Calculated properties

1. CuW (P4/mmm), -3% biaxial strain in the (001) plane: DFT-PBEsol lattice constant a 2.540 Å, cell parameter along the c axis 4.130 Å, crystallographic density D_x 15.42 g/cm³, average nearest-neighbor distance ⟨d_NN⟩ 2.540 Å, minimum distance from Cu to its nearest neighbors 2.540 Å, maximum first-shell Cu–neighbour separation r_max 2.737 Å
2. Fe2CoPd (R3m): BLYP calculated band gap 0.00 eV
3. L12 Pt3Ni, -3.6% biaxial strain in the (110) plane: MACE-MPA-0 (machine-learned potential) mean atomic volume 14.3 Å^3/atom
4. InCl (Cmcm): DFT (LDA) (remark: without LO-TO splitting) top zone-centre optical mode 142 1/cm
5. ZnGeN2 (P3m1), +0.8% uniaxial strain along [11-20]: PET-OMAD-S (machine-learned potential) (remark: without LO-TO splitting) top zone-centre optical mode 758 1/cm [lab value: unstrained ZnGeN2 (Pna21): highest zone-centre phonon 785.9 cm⁻¹ (single crystal, polarized micro-Raman)]
6. Ag5CuIn2 (Pmm2), +3% uniaxial strain along [010]: DFT-PBE mean atomic volume 18.4 Å^3/atom
7. GaIn3BN5 (R3m): BLYP (remark: doubtful: it includes the strain energy of another functional's geometry) ΔE_f 0.05 eV/atom
8. TaNb2CO2 (Cm), +0.5% uniaxial strain along [010]: DFT-PBE lattice constant a 7.852 Å, lattice parameter b 2.984 Å, cell parameter along the c axis 5.939 Å, crystallographic density D_x 9.958 g/cm³, average nearest-neighbor distance ⟨d_NN⟩ 2.235 Å, minimum distance from C to its nearest neighbors 2.220 Å
9. Bi2SnTe4, two-dimensional structure: DFT-PBE (remark: doubtful: it includes the strain energy of another functional's geometry) ΔE_f -0.24 eV/atom
10. LiNa7B4O10 (P1), +2% biaxial strain in the (001) plane, other dimensions held: DFT-PBE average electron effective mass 0.54 m0
11. Sn6Cu5Pt (C2/m), +3% biaxial strain in the (001) plane, other dimensions held: MACE-MPA-0 (machine-learned potential) energy relative to the unstrained structure 16.46 meV per atom, half-trace of the in-plane stress tensor (compression negative) 4.075 GPa
12. Cu3Au-type SnPt3: PET-OMat-S (machine-learned potential) Hill shear modulus 54.97 GPa, E_VRH 150.7 GPa, elastic stiffness coefficient c11 252.6 GPa, elastic stiffness coefficient c12 165.5 GPa, elastic stiffness coefficient c44 64.24 GPa, isotropic Poisson ratio (VRH) 0.371
13. TiZrBa2O6 (Amm2): DFT-PBE calculated minimum direct band gap 3.137 eV
14. Sn4S5Se3 (Cm): PBE+D3(BJ) ΔE_f -0.47 eV/atom
15. Fe3Mo3ZrSi6 (Cmm2), at 20 GPa: DFT (r2SCAN) (remark: not the ground state) total magnetic moment per atom 0.54 μ_B/atom
16. SnPd2Li (Fm-3m): DFT (r2SCAN) bulk modulus B_0 117 GPa
17. MoWS2Se2 (P-6m2), -3% biaxial strain in the (0001) plane: PBE+D3(BJ) (remark: without LO-TO splitting) top zone-centre optical mode 438 1/cm
18. BaCa2F6 (P-3m1), P-3m1 order with 17% unlike pairs: DFT-PBE (remark: doubtful: it includes the strain energy of another functional's geometry) ΔE_f -3.84 eV/atom
19. Fe4TiY (F-43m), on the lattice of YHfFe4: DFT-PBE (remark: doubtful) total magnetic moment per atom 1.00 μ_B/atom
20. NiCoFeRe (Pmmm): DFT-PBE (remark: not the ground state) ΔE_f 0.10 eV/atom
21. In2Cd3GeO8 (Cm): DFT (LDA) directional harmonic mean hole mass ⟨1/m_h*⟩⁻¹ 3.639 m0
22. wurtzite InP (P6_3mc), +3% uniaxial strain along [0001]: PET-OMat-S (machine-learned potential) energy relative to the unstrained structure 7.865 meV per atom, uniaxial normal stress (compression negative) 3.147 GPa
23. spinel WNa2O4, -3% uniaxial strain along [111]: DFT (r2SCAN) mean atomic volume 13.2 Å^3/atom [lab value: unstrained WNa2O4 (Fd-3m): volume 13.59 Å³/atom (298 K, diffraction)]
24. MoSnS4 (P-6m2), +3% uniaxial strain along [0001]: HSE06@PBE calculated band gap 0.42 eV
25. SiC (I-4m2), -1% biaxial strain in the (001) plane: Tersoff (force field) energy relative to the unstrained structure 1.961 meV per atom, half-trace of the in-plane stress tensor (compression negative) -2.957 GPa
26. AuInO (P4/mmm): DFT-PBEsol (remark: without LO-TO splitting) top zone-centre optical mode 282 1/cm
27. NiLiO6Cl (P312), -1% biaxial strain in the (11-20) plane: DFT-PBE lattice constant a 4.652 Å, cell parameter along the c axis 4.677 Å, crystallographic density D_x 3.708 g/cm³, average nearest-neighbor distance ⟨d_NN⟩ 1.760 Å, minimum distance from Li to its nearest neighbors 2.184 Å, maximum first-shell Li–neighbour separation r_max 2.223 Å
28. AlGa3N4 (Cm), +3% biaxial strain in the (100) plane: DFT-PBE average electron effective mass 0.17 m0
29. Al4B4N7P (Pmm2): rev-vdW-DF2 directional harmonic mean hole mass ⟨1/m_h*⟩⁻¹ 1.056 m0
30. CdSc2S4 (I-4): DFT-PBEsol average electron effective mass 0.79 m0
31. Si2CO6 (C2), -1% biaxial strain in the (001) plane: DFT (LDA) average electron effective mass 0.55 m0
32. TiCdP2 (R3m): PET-OMAD-S (machine-learned potential) bulk modulus B_0 42 GPa